{"formula": "Sr₂BeP₂", "sg": "Cmc2₁, No. 36", "xc": "HSE06 hybrid DFT", "remark": "doubtful", "theoretical min. direct gap [eV]": 1.293}
{"formula": "GaPO4", "sg": "I-4", "xc": "TASK", "theoretical min. direct gap [eV]": 7.484, "experimental value": "GaPO4 (P3121): band gap 7.1 eV"}
{"formula": "ordered In₀.₅Ga₀.₂₅Al₀.₂₅As", "sg": "P3m1, No. 156", "xc": "HSE06 hybrid DFT", "theoretical min. direct gap [eV]": 0.720}
{"formula": "CdZn2O3", "sg": "Imm2", "xc": "HSE06 hybrid DFT", "theoretical min. direct gap [eV]": 1.703}
{"formula": "SrCaHf2N4", "sg": "P4mm", "xc": "HSE06 hybrid DFT", "theoretical min. direct gap [eV]": 2.748}
{"formula": "BaPdO3", "sg": "P6322", "xc": "HSE06 hybrid DFT", "theoretical min. direct gap [eV]": 3.544, "hole conductivity effective mass (directional harmonic mean) [m_e]": 2.204}
{"formula": "BaNbNO₂", "sg": "P4mm, No. 99", "xc": "r2SCAN meta-GGA", "theoretical min. direct gap [eV]": 2.053}
{"formula": "MgZn₂S₃", "sg": "I-4m2, No. 119", "xc": "B1WC", "theoretical min. direct gap [eV]": 3.480}
{"formula": "AgZnPO₄", "sg": "I-4, No. 82", "case": "+1.6% biaxial strain parallel to (001), zero out-of-plane strain", "xc": "revM06", "theoretical min. direct gap [eV]": 6.369, "energy relative to the unstrained structure [meV atom⁻¹]": 3.505, "average in-plane stress (tensile positive) [GPa]": 2.636}
{"formula": "Bi₂SnO₅", "sg": "Cmc2₁, No. 36", "xc": "HSE06 hybrid DFT", "theoretical min. direct gap [eV]": 3.222}
{"formula": "Cd₂ZnO₃", "sg": "Cc, No. 9", "case": "at a pressure of 2.5 GPa", "xc": "HSE06 hybrid DFT", "theoretical min. direct gap [eV]": 1.282}
{"formula": "MgO₂", "sg": "Pa-3, No. 205", "case": "(001) plane strained biaxially by -1.5%", "xc": "MS-PBEl", "theoretical min. direct gap [eV]": 4.617, "experimental value": "MgO2 (Pa-3): optical gap 4.41 eV (nanostructure, UV-Vis absorption)"}